First-principles data

1. H (hydrogen) in Pa-3, at p = 2 GPa: r²SCAN+D3(BJ) (remark: doubtful: two programs disagree under rVV10) computed band gap 9.2 eV; vs measured: H2 (solid, P63/mmc): optical gap = 10.9 eV (electronic excitation threshold at zero pressure)
2. pyrite-type germanium dioxide: DFT (r2SCAN) computed band gap 1.8 eV; vs measured: GeO2 (rutile, P42/mnm): band gap = 4.68 eV
3. AgCuF6 in R-3, -1.2% biaxial strain in the (11-20) plane: DFT (r2SCAN) (remark: doubtful: two programs disagree under PBEsol) computed band gap 1.0 eV
4. PbB2GeO6 in R-3: r²SCAN+rVV10 computed band gap 4.4 eV
5. BrCl4IRb2Se in I4mm: DD-r²SCANH computed band gap 3.1 eV
6. Li2CdSnS4 in I-42m, -3% biaxial strain in the (001) plane: RS-DDH computed band gap 3.5 eV; vs measured: unstrained Li2CdSnS4 (Pmn21): optical gap = 3.26 eV (diffuse-reflectance spectroscopy)
7. AuKSi2 in P4/mmm: hybrid DFT (HSE06) computed band gap 0.8 eV
8. AsBaLuO6Sr in F-43m: WC computed band gap 3.3 eV
9. Br2ClSi in C2/m, at p = 2 GPa: rVV10 computed band gap 3.8 eV
10. zincblende cadmium selenide: B1WC computed band gap 1.4 eV; vs measured: band gap = 1.7 eV (sphalerite, 300 K, direct)
11. Ag3Ga in Pm-3m, biaxially strained by +1.6% in the (111) plane, cell otherwise fixed: hybrid DFT (HSE06) computed band gap 0.0 eV
12. Y3CoZn2 in P4/mmm: PBEsol+DMFT computed band gap 0.0 eV
13. Zr4TaAl in Amm2: DFT (r2SCAN) computed band gap 0.0 eV
14. SrNb2O6 (strontium metaniobate) in C2/m: HSEsol computed band gap 5.1 eV; vs measured: SrNb2O6 (P21/c): band gap = 4.18 eV (powder, UV-vis diffuse reflectance absorption edge)
15. BBaCdFO3 in P-6: r²SCAN+D3(BJ)-ATM computed band gap 3.3 eV
16. In5S3Sb3 in Pmm2, in the In5Sb3Se3 lattice: LAK computed band gap 0.3 eV